With HSE06@PBE, we obtain for a (110)-oriented zinc blende AlN surface (9.3 Å thick film) a calculated direct band gap of 4.206 eV. In experiments on AlN (F-43m), the smallest direct gap is 5.93 eV (film, spectroscopic ellipsometry).
Calculations on the P_Se defect (site 1 of 2) in ordered PbS₀.₂Se₀.₈ (space group Immm, No. 71) (with 12.5% phosphorus) with r²SCAN yield a lattice parameter along the a axis of 4.293 angstrom, a b of 6.095 angstrom, a c-axis lattice parameter of 21.65 angstrom, an average distance from the dopant site to its 6 nearest neighbors of 2.932 angstrom and a lattice volume change on a per-atom basis of -2.090 %.
With r²SCAN, we obtain for the neutral V_Al defect (site 2 of 3) in Al₂Mg (space group Cmmm, No. 65) (Mg-rich environment, 36 atoms per supercell) a defect formation energy of 0.7 eV.
With GGA-PBE, we obtain for a neutral C vacancy (site 1 of 3) in SnSi4C5 (space group I-4m2) (50-atom cell) a mean outward relaxation of the nearest neighbours around the defect of 0.002 angstrom and a maximum atomic displacement in the host lattice of 0.085 angstrom.
With r²SCAN, we obtain for a neutral B vacancy in InBPSb (space group R3m) (28-atom cell) a maximum atomic displacement in the host lattice of 0.473 angstrom.
With LAK, we obtain for an ultrathin sheet of V₂ZrO₆H₂ (space group P3̄m1, No. 164) (layer count 1) a valence band maximum below the vacuum level of 8.1 eV.
With GGA-PBEsol, we obtain for the Ga_Mg defect (site 1 of 2) in SnMg₂SiN₄ (space group I4̄, No. 82) (1 out of 8) a lattice parameter along the a axis of 4.708 angstrom, a c-axis lattice parameter of 8.822 angstrom, an average distance from the dopant site to its 4 nearest neighbors of 1.978 angstrom and a lattice volume change on a per-atom basis of 0.163 %.
Calculations on Zr2N2O (space group Cm) with GGA-PBEsol (remark: doubtful) yield a formation energy from the elements of -2.2 eV atom⁻¹.